With PET-OMAD-S (machine-learned potential), we obtain for MgZrOs₂C₄ (P4mm, no. 99) (remark: without LO-TO splitting) a highest optical phonon frequency at Γ of 1202 cm^-1.
Calculations on γ-MoC (-0.5% uniaxial strain along [0001]) with MACE-MPA-0 (machine-learned potential) (remark: without LO-TO splitting) yield a highest optical phonon frequency at Γ of 508 cm^-1.
With SevenNet-0 (machine-learned potential), we obtain for Cd₂SSe (P6̄m2, no. 187) (+2.4% biaxial strain in the (0001) plane) (remark: without LO-TO splitting) a highest optical phonon frequency at Γ of 204 cm^-1.
With CHGNet 0.3.0 (machine-learned potential), we obtain for dhcp Al (P63/mmc) (+3% biaxial strain in the (0001) plane, other dimensions held) (remark: without LO-TO splitting) a highest optical phonon frequency at Γ of 137 cm^-1.
Calculations on rock-salt InAs (Fm-3m) (+1.6% biaxial strain in the (111) plane) with GFN1-xTB (tight binding) (remark: without LO-TO splitting) yield a highest optical phonon frequency at Γ of 211 cm^-1. Experiment gives unstrained InAs (zincblende, F-43m) a highest zone-centre phonon of 217.4 cm⁻¹ (300 K, polarized micro-Raman).
Calculations on TiTa2 (Fd-3m) with PBEsol (remark: without LO-TO splitting) yield a highest optical phonon frequency at Γ of 262 cm^-1.
With EAM (force field), we obtain for AgCuAl₂ (P6̄m2, no. 187) (-0.5% biaxial strain in the (0001) plane) (remark: doubtful: it relaxed to a cell whose proportions differ from the given one's by over 8%; without LO-TO splitting) a highest optical phonon frequency at Γ of 273 cm^-1.
With r2SCAN, we obtain for ZnAl₂ (P3̄m1, no. 164) (-1% biaxial strain in the (0001) plane) (remark: doubtful: the k-mesh, or the interpolation on it, may be too coarse; without LO-TO splitting) a highest optical phonon frequency at Γ of 289 cm^-1.